B3PW91 predicts that CaF2 (Pnma) has a computed energy band gap of 10.21 eV. Experimentally, CaF2 (Fm-3m) has a band gap of 12.5 eV. DFT-HSE06 gives Al2 Cu1 Ga3 O8 (R3m, No. 160) a computed energy band gap of 1.48 eV. DD-r2SCANH gives cubic aluminum nitride (F-43m, No. 216) (at 1.5 GPa) a computed energy band gap of 5.48 eV. Measurements on AlN (zincblende, F-43m) at ambient pressure find a band gap of 5.34 eV. DFT-HSE06 predicts that C11b HfPd2 has a computed energy band gap of 0.00 eV. r2SCAN+SOC predicts that HfTiVN3 (P3m1) (+1.6% biaxial strain in the (0001) plane, other dimensions held) has a computed energy band gap of 0.00 eV. DFT (LDA) predicts that TiP-type zirconium monoarsenide (P6_3/mmc, No. 194) (at 2.5 GPa) has a computed energy band gap of 0.00 eV. In experiments on ZrAs (P63/mmc) at ambient pressure, the band gap is 0 eV (metallic, no gap). optB88-vdW gives NbMoSi4 (C2/m) (at 4.5 GPa) a computed energy band gap of 0.00 eV. DFT-r2SCAN predicts that Ba1 C2 Mg1 O6 (R-3, No. 148) has a computed energy band gap of 4.96 eV. HSE06+D3(BJ) predicts that AsTe2 (P21) has a computed energy band gap of 0.33 eV. DFT-HSE06 gives Ga4PAs3 (I-42m) (on the lattice of Al4PAs3) a computed energy band gap of 1.65 eV. Measurements on Ga4PAs3 (alloy, F-43m) find a band gap of 1.72 eV (film, photoluminescence). HISS predicts that As1 F5 O1 Rb2 (I4mm, No. 107) (+1% biaxial strain in the (110) plane, other dimensions held) has a computed energy band gap of 6.51 eV. DFT-HSE06 gives Ag1 In2 Ni2 Pd1 (Cmmm, No. 65) a computed energy band gap of 0.00 eV.